Calculated properties

Mg$_{2}$HgZn$_{3}$S$_{6}$ (P3m1, no. 156), In on the Zn site (site 2 of 3), 1 out of 9 by DFT-PBEsol → lattice constant a 3.939 Å, lattice constant c 19.49 Å, mean distance from the doped site to its 4 nearest neighbours 2.556 Å, change in volume per atom 2.485 %
Sn$_{2}$GeSi (P3m1, no. 156), In on the Sn site (next to 4 Ge), 1 out of 16 by DFT-r2SCAN → lattice constant a 4.253 Å, lattice constant c 14.25 Å, mean distance from the doped site to its 4 nearest neighbours 2.611 Å, change in volume per atom -0.255 %
SrCo$_{2}$As$_{2}$ (I4/mmm, no. 139) by DFT-PBEsol → lattice constant a 3.909 Å, lattice constant c 11.43 Å, density 6.757 g/cm³, mean distance to the nearest neighbour 2.483 Å, shortest distance between two atoms 2.299 Å [expt.: a = 3.947, c = 11.801 Å (295 K, laboratory powder X-ray diffraction)]
PbSiAs$_{2}$ (R3m, no. 160), In on the Si site, ε$_{biaxial}$ = -1.5%, strain plane (0001) in the ordered-cell basis, doping level 1/7 by PBE+D3(BJ) → lattice constant a 3.820 Å, mean distance from the doped site to its 4 nearest neighbours 2.678 Å, change in volume per atom 0.007 %
Ru$_{4}$GeSi$_{3}$ (R3, no. 146) by DFT-PBE → lattice constant a 6.724 Å, lattice constant c 8.348 Å
Pt2SSe2Te (Cm) by DFT-PBEsol → lattice constant a 11.84 Å, lattice constant b 3.780 Å, lattice constant c 6.544 Å, density 9.518 g/cm³, mean distance to the nearest neighbour 2.491 Å, β of the conventional cell 122.6 °
HfMoN$_{2}$ (P-6m2, no. 187) by DFT-PBE → lattice constant a 3.639 Å, lattice constant c 4.446 Å, density 9.851 g/cm³, mean distance to the nearest neighbour 2.101 Å, shortest distance between two atoms 2.101 Å
BaSnS$_{2}$ (P2$_{1}$/c, no. 14) by DFT-PBE → lattice constant a 6.174 Å, lattice constant b 12.47 Å, lattice constant c 6.322 Å [expt.: a = 6.092, b = 12.162, c = 6.246 Å (monoclinic, P21/c setting, powder XRD, on the paper's own axes)]
SiGe (C2/m, no. 12), Sb on the Ge site (site 3 of 3), Sb doping level: 8.33% by DFT-r2SCAN → lattice constant a 17.19 Å, lattice constant b 3.945 Å, lattice constant c 7.887 Å, mean distance from the doped site to its 4 nearest neighbours 2.596 Å, change in volume per atom 1.889 %
ThRu$_{2}$Ge$_{2}$ (I4/mmm, no. 139), As on the Ge site, 1 out of 10 by DFT-r2SCAN → lattice constant a 4.279 Å, lattice constant c 9.954 Å, mean distance from the doped site to its 5 nearest neighbours 2.470 Å, change in volume per atom -0.060 %
t-zirconium dioxide by DFT-r2SCAN → lattice constant a 3.601 Å, lattice constant c 5.228 Å, density 6.036 g/cm³, mean distance to the nearest neighbour 2.074 Å, shortest distance between two atoms 2.074 Å [expt.: a = 3.596, c = 5.177 Å (diffraction), density 6.1 g/cm³ (tetragonal)]
LaPdGa$_{3}$ (I-4m2, no. 119) by DFT (LDA) → lattice constant a 4.227 Å, lattice constant c 10.47 Å, density 8.068 g/cm³, mean distance to the nearest neighbour 2.647 Å, shortest distance between two atoms 2.477 Å
PtSSe, P on the Se site in a sheet, 1 out of 12 by DFT-PBEsol → lattice constant a 3.622 Å, height between the outermost atoms 2.574 Å, mean distance from the doped site to its 3 nearest neighbours 2.308 Å, change in area per atom 0.395 %
Ti$_{5}$Al$_{2}$C$_{3}$ MAX phase by DFT-PBEsol → lattice constant a 3.045 Å, lattice constant c 48.21 Å [expt.: a = 3.064, c = 48.23 Å (powder, X-ray diffraction)]
GaAlP$_{2}$ (Pmc2$_{1}$, no. 26) by DFT-PBEsol → lattice constant a 3.851 Å, lattice constant b 6.659 Å, lattice constant c 6.332 Å, density 3.245 g/cm³, mean distance to the nearest neighbour 2.358 Å, shortest distance between two atoms 2.355 Å
MoSSe (Cm, no. 8) by PBE+D3(BJ) → lattice constant a 12.51 Å, lattice constant b 3.216 Å, lattice constant c 9.618 Å, density 6.217 g/cm³, mean distance to the nearest neighbour 2.438 Å, β of the conventional cell 121.0 °
rhombohedral antimony triiodide, Pb on the Sb site, doped at 1 in 8, biaxially strained by -0.5% in the (0001) plane by PBE+D3(BJ) → lattice constant a 7.356 Å, lattice constant c 20.55 Å, mean distance from the doped site to its 6 nearest neighbours 3.164 Å, change in volume per atom -0.102 %
Ti$_{2}$Cu (I4/mmm, no. 139) by DFT-r2SCAN → lattice constant a 2.926 Å, lattice constant c 10.69 Å, density 5.782 g/cm³, mean distance to the nearest neighbour 2.693 Å, shortest distance between two atoms 2.693 Å [expt.: a = 2.944, c = 10.786 Å]
GaS, Se substituting for S in a sheet, 1 in 18 by DFT-PBE → lattice constant a 3.655 Å, height between the outermost atoms 4.842 Å, mean distance from the doped site to its 3 nearest neighbours 2.479 Å, change in area per atom 0.524 %
sodium germanate (Cmc2$_{1}$, no. 36) by DFT-PBEsol → lattice constant a 10.88 Å, lattice constant b 6.262 Å, lattice constant c 4.911 Å [expt.: a = 10.845, b = 6.224, c = 4.918 Å (diffraction, on the paper's own axes)]
Pt$_{5}$S$_{2}$Se$_{8}$ (C2/m, no. 12) by PBE+D3(BJ) → lattice constant a 20.34 Å, lattice constant b 3.729 Å, lattice constant c 8.069 Å, density 9.553 g/cm³, mean distance to the nearest neighbour 2.481 Å, β of the conventional cell 108.3 °
ZrTi$_{2}$C$_{3}$ (P-3m1, no. 164) by DFT-r2SCAN → lattice constant a 3.162 Å, lattice constant c 7.708 Å
BaFeCoAs$_{2}$ (I-4m2, no. 119) by DFT-PBE → lattice constant a 3.922 Å, lattice constant c 12.90 Å
diiron phosphide (P-62m, no. 189), Se on the P site (site 2 of 2), 1 out of 9 by DFT-PBE → lattice constant a 5.807 Å, lattice constant c 3.471 Å, mean distance from the doped site to its 9 nearest neighbours 2.375 Å, change in volume per atom 1.403 %
Mg$_{5}$Se$_{2}$Te$_{3}$ (C2/m, no. 12) by DFT-r2SCAN → lattice constant a 12.84 Å, lattice constant b 5.778 Å, lattice constant c 9.099 Å
MgAg$_{2}$GeTe$_{4}$ (C2, no. 5) by DFT-PBEsol → lattice constant a 8.916 Å, lattice constant b 12.43 Å, lattice constant c 6.306 Å, density 5.528 g/cm³, mean distance to the nearest neighbour 2.669 Å, mean distance from Ge to its 4 nearest neighbours 2.620 Å
Rh, (110) film, about 8 Å thick by DFT-PBEsol → lattice constant a 2.672 Å, lattice constant b 3.779 Å, mean distance to the nearest neighbour 2.576 Å, height between the outermost atoms 6.472 Å
TiMoAl6 (C2/m) by DFT-r2SCAN → lattice constant a 9.233 Å, lattice constant b 3.776 Å, lattice constant c 7.623 Å
In$_{3}$Ga$_{2}$P$_{3}$As$_{2}$ (Imm2, no. 44) by DFT (LDA) → lattice constant a 4.046 Å, lattice constant b 4.047 Å, lattice constant c 28.79 Å, density 5.119 g/cm³, mean distance to the nearest neighbour 2.451 Å, shortest distance between two atoms 2.383 Å
InGaSb$_{2}$ (Cm, no. 8) by DFT-PBEsol → lattice constant a 6.440 Å, lattice constant b 5.654 Å, lattice constant c 10.90 Å, density 7.166 g/cm³, mean distance to the nearest neighbour 2.887 Å, β of the conventional cell 92.31 °
Cs2TlFeF6 (Fm-3m) by DFT-PBE → lattice constant a 9.383 Å, density 5.146 g/cm³, mean distance to the nearest neighbour 2.321 Å, shortest distance between two atoms 1.974 Å [expt.: a = 9.222 Å (cubic elpasolite)]
Ga$_{3}$AlSb$_{4}$ (Cm, no. 8), Pb on the Al site (site 1 of 2), 1 out of 4 by DFT-PBEsol → lattice constant a 14.27 Å, lattice constant b 8.740 Å, lattice constant c 10.36 Å, mean distance from the doped site to its 4 nearest neighbours 2.924 Å, change in volume per atom 2.369 %